{"formula": "trigonal HfSSe", "sg": "P3m1", "xc": "PET-OMAD-S+D3(BJ) (machine-learned potential)", "lowest zone-centre optic mode frequency (negative when imaginary) [cm⁻¹]": 113.1}
{"formula": "IrNb", "sg": "P4/mmm", "xc": "DFT (PBEsol)", "mean atomic volume [A^3/atom]": 16, "experiment": "volume 15.68 Å³/atom (diffraction)"}
{"formula": "trigonal vanadium carbide (V2C)", "sg": "P-3m1", "xc": "DFT (PBEsol)", "near-Fermi-level density of states (DOS, window half-width ≈ 0.2 eV) [states/eV per atom]": 0.539, "avg. Fermi velocity v_F [10⁵ m/s]": 2.090}
{"formula": "trigonal Te", "case": "under biaxial strain of +1% in the (0001) plane", "xc": "PBE+D3+SOC", "lowest zone-centre optic mode frequency (negative when imaginary) [cm⁻¹]": 81.04}
{"formula": "monoclinic In4BP5", "sg": "Cm", "case": "under biaxial strain of +2% in the (001) plane", "xc": "HSE06@PBE", "theoretical lowest direct bandgap [eV]": 1.257}
{"formula": "CuPt-ordered GaAlAs2", "xc": "GFN1-xTB (tight binding)", "mean atomic volume [A^3/atom]": 23}
{"formula": "In4PAs3", "sg": "R3m", "case": "+4.5% biaxial strain in the (0001) plane, other dimensions held", "xc": "GFN1-xTB (tight binding)", "strain energy [meV/atom]": 39.94, "mean in-plane normal stress in the tension-positive convention [GPa]": 4.641}
{"formula": "monoclinic potassium iron telluride (KFeTe2)", "sg": "C2/c", "xc": "mBJ", "net magnetic moment μ [μB per atom]": 0.0}
{"formula": "Ge2SSe", "sg": "R-3m", "xc": "DFT (PBE)", "theoretical density [g/cm3]": 4.982, "average distance from each atom to its closest neighbor [angstrom]": 2.755, "cell length a [angstrom]": 3.925, "unit cell dimension c [angstrom]": 19.21, "average Ge-site bond length (6 nearest neighbors) [angstrom]": 2.775}
{"formula": "ZnCdTe2", "sg": "P3m1", "case": "-2.25% uniaxial strain along [11-20]", "xc": "optB88-vdW", "theoretical lowest direct bandgap [eV]": 0.455}
{"formula": "monoclinic Sn3Si2GeO12", "sg": "P2", "case": "pressurized to 2.5 GPa", "xc": "PET-OMAD-S (machine-learned potential)", "lowest zone-centre optic mode frequency (negative when imaginary) [cm⁻¹]": 54.62}
{"formula": "WS2", "case": "sheet, +1.6% biaxial strain in its plane", "xc": "HSE06@PBE", "ionization potential [eV]": 5.8}
{"formula": "trigonal ZnCd2Se2Te", "sg": "P3m1", "xc": "DFT (PBEsol)", "E_f [eV/atom]": -0.5}
{"formula": "orthorhombic W-Ag compound W4Ag3", "sg": "Fmm2", "case": "uniaxial [001] strain of -1.5%", "xc": "EAM (force field)", "mean atomic volume [A^3/atom]": 17}
{"formula": "tetragonal cadmium zinc telluride (Cd2ZnTe3)", "sg": "I-4m2", "case": "uniaxial [001] strain of -3%", "xc": "DFT (PBEsol)", "lowest zone-centre optic mode frequency (negative when imaginary) [cm⁻¹]": 30.64}
{"formula": "monoclinic InGaScAlO6", "sg": "Cm", "case": "under biaxial strain of -1.2% in the (001) plane", "xc": "MACE-MPA-0 (machine-learned potential)", "mean atomic volume [A^3/atom]": 12}
{"formula": "gold bromide (AuBr)", "case": "ultrathin sheet, uniaxially strained in-plane by +6%, normal to a shortest lattice vector", "xc": "HSEsol", "ionization potential [eV]": 6.1}
{"formula": "tetragonal strontium lead titanium oxide (SrPbTi2O6)", "sg": "I4mm", "case": "uniaxial [100] strain of +0.75%", "xc": "DFT (PBE)", "theoretical lowest direct bandgap [eV]": 2.135}
{"formula": "tetragonal potassium vanadium oxide (K3VO4)", "sg": "I-42m", "case": "pressurized to 4 GPa", "xc": "PET-OMat-S (machine-learned potential)", "mean atomic volume [A^3/atom]": 19, "experiment": "K3VO4 (I-42m) at ambient pressure: volume 17.82 Å³/atom (diffraction)"}
{"formula": "trigonal lithium manganese fluoride (Li2MnF6)", "sg": "P-31c", "xc": "r2SCAN meta-GGA", "remark": "doubtful: it includes the strain energy of another functional's geometry", "energy relative to the P-3m1 phase [meV/atom]": -16.92}
{"formula": "orthorhombic InB5As6", "sg": "Amm2", "xc": "GFN1-xTB (tight binding)", "remark": "doubtful: it relaxed to a cell whose proportions differ from the given one's by over 8%", "near-Fermi-level density of states (DOS, window half-width ≈ 0.4 eV) [states/eV per atom]": 0.125}
{"formula": "orthorhombic tungsten molybdenum sulfide (WMo3S8)", "sg": "Pmm2", "xc": "PBE+D3(BJ)", "E_f [eV/atom]": -1.0}
{"formula": "paraelectric hexagonal YGaO3", "xc": "MACE-MPA-0 (machine-learned potential)", "bulk modulus B [GPa]": 160}
{"formula": "AlPO4", "sg": "I-4", "case": "-0.75% biaxial strain in the (001) plane", "xc": "MACE-MPA-0 (machine-learned potential)", "remark": "without LO-TO splitting", "highest phonon wavenumber at q = 0 (without LO–TO splitting) [cm⁻¹]": 1081}
{"formula": "NiAs-type CrSb", "case": "in the ferromagnetic phase", "xc": "DFT-LDA", "near-Fermi-level density of states (DOS, window half-width ≈ 0.4 eV) [states/eV per atom]": 0.726, "spin polarization near the Fermi level [%]": 25.64, "largest on-site spin moment [μ_B]": 2.311, "experiment": "CrSb (P63/mmc): ordered moment 2.7 μB (for Cr, 298 K, neutron diffraction)"}
{"formula": "In3Ge", "sg": "Fm-3m", "xc": "DFT (PBE)", "E_f [eV/atom]": 0.1}
{"formula": "monoclinic Co2GeSi", "sg": "P2_1", "case": "ε_biax = +3% in the (001) plane, all other strains zero", "xc": "PET-OMAD-S+D3(BJ) (machine-learned potential)", "strain energy [meV/atom]": 28.10, "mean in-plane normal stress in the tension-positive convention [GPa]": 12.59}
{"formula": "cubic Ni4N", "xc": "r2SCAN meta-GGA", "near-Fermi-level density of states (DOS, window half-width ≈ 0.2 eV) [states/eV per atom]": 1.407, "spin polarization near the Fermi level [%]": -72.84, "largest on-site spin moment [μ_B]": 0.822}
{"formula": "tetragonal Zr2NS", "sg": "P4/mmm", "xc": "optB86b-vdW", "near-Fermi-level density of states (DOS, window half-width ≈ 0.2 eV) [states/eV per atom]": 0.538, "avg. Fermi velocity v_F [10⁵ m/s]": 7.875}
{"formula": "TiTa2Co9", "sg": "P4/mmm", "case": "at 5 GPa", "xc": "DFT (PBE)", "near-Fermi-level density of states (DOS, window half-width ≈ 0.4 eV) [states/eV per atom]": 1.050}
{"formula": "tetragonal zirconium titanium indium carbide (Zr3Ti3In2C2)", "sg": "P4mm", "xc": "SevenNet-l3i5 (machine-learned potential)", "remark": "without LO-TO splitting", "highest phonon wavenumber at q = 0 (without LO–TO splitting) [cm⁻¹]": 567}
{"formula": "monoclinic CdZn2STe2", "sg": "Cm", "xc": "DFT-LDA", "remark": "without LO-TO splitting", "highest phonon wavenumber at q = 0 (without LO–TO splitting) [cm⁻¹]": 310}